{"formula": "In3Rh4Sc", "sg": "No. 139", "xc": "r2SCAN+rVV10", "intraband plasma frequency for a-axis polarisation [eV]": 4.31, "plasma frequency along the b axis [eV]": 4.31, "plasma frequency for light polarized along c [eV]": 3.14, "ωp (maximum over directions) [eV]": 4.31}
{"formula": "In2NiY (041)", "sg": "No. 63", "case": "treated as non-magnetic", "xc": "r²SCAN", "surface energy per unit area [J/m^2]": 1.2}
{"formula": "CdBeTe2", "sg": "I-42d", "case": "temperature: 300, mass of: Cd, mass: 200.6", "xc": "Boltzmann equation in the hybrid HSE06, with Cd's mass set to 200.6", "off-diagonal share of the phonon thermal conductivity at 300 K in an HSE06 BTE calculation with the mass of one atomic species changed [%]": 1.00, "4ph share of the total scattering rate of heat-carrying phonons at 300 K (HSE06 phonon BTE, mass substitution on one element) [%]": 11.0, "50% heat accumulation mean free path Λ50 at 300 K from the Boltzmann transport equation (HSE06, mass substitution on one element) [nm]": 209.2, "a-axis phonon thermal conductivity κph at T = 300 K from HSE06 Boltzmann transport with one element's mass artificially changed [W/m·K]": 5.43, "b-axis lattice thermal conductivity κ_lat at 300 K with mass substitution on one element (HSE06, phonon BTE) [W/m·K]": 5.43, "lattice thermal conductivity along the c axis at 300 K (BTE, HSE06) with the atomic mass of one element altered [W/m·K]": 4.78}
{"formula": "Zn4KSb3O12 (4-1-32)", "sg": "No. 146", "xc": "r²SCAN", "remark": "may be polar", "surface energy per unit area [J/m^2]": 1.2}
{"formula": "sodium dimolybdate", "sg": "No. 64", "xc": "r2SCAN, from the elastic constants", "polycrystalline P-wave velocity VP [km s⁻¹]": 4.82, "vt (polycrystal) [km s⁻¹]": 2.68, "elastic Debye temperature [K]": 357}
{"formula": "TaCuO3", "sg": "No. 12", "xc": "r2SCAN+U", "net magnetization [μB/atom]": 0.0}
{"formula": "arsenic trisulfide", "sg": "No. 62", "xc": "HSE06+D3", "E_form [eV atom⁻¹]": -0.1, "experimental value": "As2S3 (P21/c): formation enthalpy = -91.61 kJ/mol (298 K, fluorine bomb calorimetry)"}
{"formula": "ZnNa2Br4", "sg": "No. 62", "xc": "HSE", "net magnetization [μB/atom]": 0.0}
{"formula": "Al2AgLi2", "sg": "No. 166", "xc": "r²SCAN", "hyperbolic window width ΔE [eV]": 0.00, "chroma in the L*a*b* color space": 2, "CIELAB lightness": 80, "a* (CIE 1976 L*a*b*)": -2, "b* (yellowness/blueness)": 1, "minimum plasma frequency over polarization directions [eV]": 5.73}
{"formula": "dibarium nitride", "sg": "No. 166", "xc": "r²SCAN", "r2SCAN resistivity of a square wire of width 8 nm at 300 K, including any spin-orbit correction [micro-ohm cm]": 70.0, "r2SCAN Drude scattering time τ of electrons at 300 K, including any SOC correction [fs]": 16.4, "Ziman resistivity ρe-ph at T = 77 K (r²SCAN plus SOC correction, if any) [micro-ohm cm]": 10.43, "r²SCAN intraband plasma frequency with spin-orbit coupling correction, if any [eV]": 2.13, "phonon-limited TCR at 300 K (r2SCAN, including any SOC correction) [% per K]": 0.368, "electrical resistivity anisotropy ratio (max/min)": 19.90}
{"formula": "Cu2SrO2", "sg": "No. 141", "xc": "Boltzmann equation in r2SCAN", "off-diagonal share of the lattice thermal conductivity at 300 K from r2SCAN Boltzmann transport [%]": 13.31, "lattice thermal conductivity anisotropy κ_max/κ_min at 300 K (r2SCAN)": 1.09, "κ_lat along the lowest-conductivity axis (T = 300 K, r²SCAN) [W/m·K]": 2.45, "mean relative phonon linewidth at 300 K (r2SCAN) [%]": 5.6, "average lattice thermal conductivity at 300 K from the Boltzmann transport equation with r2SCAN [W/m·K]": 2.52}
{"formula": "In3Pt2", "sg": "No. 164", "xc": "r²SCAN", "√⟨v_F²⟩ [10⁵ m/s]": 10.48, "intraband plasma frequency for a-axis polarisation [eV]": 5.89, "plasma frequency along the b axis [eV]": 5.89, "plasma frequency for light polarized along c [eV]": 4.17}
{"formula": "hexagonal manganese antimonide", "xc": "r²SCAN", "crystal density [g/cm³]": 6.79, "formation energy with respect to competing phases [meV/atom]": -22, "E_coh [eV atom⁻¹]": 3.12, "electronic density of states at the Fermi level N(EF) [per eV per atom]": 0.41, "experimental value": "density = 6.86 g/cm³ (NiAs type)"}
{"formula": "VCa2O3", "sg": "No. 71", "case": "double counting: following, bands: r2scan, kelvin: 600, wavelength: 633", "xc": "r2SCAN+DMFT at 600 K with no U on the anions, paramagnetic, at long wavelengths", "static electronic refractive index (DFT+DMFT)": 2.01}
{"formula": "Cu2RuY3", "sg": "No. 123", "xc": "r²SCAN", "r2SCAN resistivity of a square wire of width 8 nm at 300 K, including any spin-orbit correction [micro-ohm cm]": 28.0, "r2SCAN Drude scattering time τ of electrons at 300 K, including any SOC correction [fs]": 11.9, "electron-phonon resistivity at 77 K in the Ziman approximation [micro-ohm cm]": 3.61, "r²SCAN intraband plasma frequency with spin-orbit coupling correction, if any [eV]": 4.68, "phonon-limited TCR at 300 K (r2SCAN, including any SOC correction) [% per K]": 0.348, "resistivity along the most resistive direction divided by that along the least resistive (r²SCAN, any spin-orbit correction included)": 1.09}
{"formula": "Cr23C6-type Fe23B6", "xc": "GGA-PBEsol", "mean spin polarisation of the phonon-limited current [%]": 61, "maximum spin polarization of the phonon-limited current over all directions [%]": 61, "magnitude of the mean phonon-limited current spin polarization [%]": 61, "minimum eigenvalue of the electron-phonon resistivity tensor ρe-ph at 300 K [micro-ohm cm]": 104.87}
{"formula": "SnSi2O6", "sg": "No. 15", "xc": "HSE", "calculated minimum direct energy gap [eV]": 5.33, "calculated Eg^SOC [eV]": 5.26}
{"formula": "ZnLa3O", "sg": "No. 74", "xc": "isotropic Eliashberg theory in PBEsol", "superconducting transition temperature from isotropic Eliashberg theory [K]": 0.5}
{"formula": "GaCo2Fe8", "sg": "No. 12", "xc": "r²SCAN", "E_form [eV atom⁻¹]": -0.1}
{"formula": "Y5CuPb3", "sg": "P63/mcm", "xc": "r²SCAN", "crystal density [g/cm³]": 7.69, "formation energy with respect to competing phases [meV/atom]": 23, "E_coh [eV atom⁻¹]": 4.32, "electronic density of states at the Fermi level N(EF) [per eV per atom]": 0.68}
{"formula": "Ir3Ge7", "sg": "No. 229", "case": "element: Ge", "xc": "PBEsol, harmonic", "1D u_rms (Ge, 298 K, PBEsol) [Å]": 0.071}
{"formula": "aluminum fluoride", "sg": "No. 221", "xc": "r2SCAN+rVV10", "net magnetization [μB/atom]": 0.0}
{"formula": "Ti2Mg3O7", "sg": "No. 36", "xc": "r²SCAN", "aa component of the lattice thermal conductivity tensor at 300 K (BTE with r2SCAN force constants) [W/m·K]": 3.66, "κ_lat,b (300 K, BTE, r2SCAN) [W/m·K]": 4.06, "r2SCAN BTE lattice thermal conductivity along c at 300 K [W/m·K]": 3.74, "phonon mean-free-path at a normalised accumulated thermal conductivity of 0.5 at 300 K (Peierls–Boltzmann equation, r²SCAN) [nm]": 20.3, "isotopically pure average lattice thermal conductivity at 300 K (r2SCAN, BTE) [W/m·K]": 3.83, "four-phonon contribution to the total scattering rate of heat-carrying phonons at 300 K (BTE, r2SCAN) [%]": 11.4}
{"formula": "AuY3O (010)", "sg": "No. 62", "xc": "r2SCAN+rVV10", "surface energy per unit area [J/m^2]": 1.5}
{"formula": "NaO3", "sg": "Imm2", "xc": "r2SCAN+U, with HSE06's ε∞", "maximum phonon frequency ω_max at Γ (with NAC) [cm-1]": 1101}
{"formula": "NiCuF6", "sg": "No. 148", "xc": "r²SCAN", "phonon mean-free-path at a normalised accumulated thermal conductivity of 0.5 at 300 K (Peierls–Boltzmann equation, r²SCAN) [nm]": 12.0, "four-phonon contribution to the total scattering rate of heat-carrying phonons at 300 K (BTE, r2SCAN) [%]": 5.2}
{"formula": "magnesium zirconate", "sg": "No. 161", "xc": "HSE", "κ_lat (a axis, 300 K, HSE06 BTE) [W/m·K]": 9.90, "κ_lat along the b axis at 300 K from the phonon Boltzmann equation in HSE06 [W/m·K]": 9.90, "κL,c (300 K, BTE, HSE06) [W/m·K]": 11.12, "mean free path above which phonons carry half of the heat at 300 K (Boltzmann transport, HSE06) [nm]": 47.2, "mean lattice contribution to the thermal conductivity at 300 K with all elements monoisotopic (Boltzmann equation, HSE06) [W/m·K]": 10.45, "4ph share of the total scattering rate of heat-carrying phonons at 300 K (HSE06 phonon BTE) [%]": 3.6}
{"formula": "Zr2Te3", "sg": "No. 148", "xc": "r²SCAN", "shear modulus of elasticity [GPa]": 36, "E-modulus [GPa]": 89}
{"formula": "Pt4Si", "sg": "P4/nmm", "xc": "r²SCAN", "bulk modulus [GPa]": 242}
{"formula": "PtMg2Si2", "sg": "No. 12", "xc": "r²SCAN", "net transport spin polarization along the majority-spin direction [%]": 0.00, "lowest plasma frequency ωp along any direction [eV]": 3.24, "ωp (maximum over directions) [eV]": 5.65, "resistivity × mean free path (ρλ) [10⁻¹⁶ Ω m²]": 19.1, "(ρλ)_min (best transport axis) [10⁻¹⁶ Ω m²]": 13.0, "ρ0λ along the worst transport axis [10⁻¹⁶ Ω m²]": 32.1}
{"formula": "GaIn3Te4", "sg": "No. 121", "xc": "r2SCAN+rVV10", "plasma frequency along the b axis [eV]": 0.49, "plasma frequency for light polarized along c [eV]": 0.37, "ωp (maximum over directions) [eV]": 0.49}
{"formula": "Y2SO6", "sg": "P212121", "xc": "r²SCAN", "clamped-ion permittivity ε∞ computed with the r2SCAN functional": 3.80}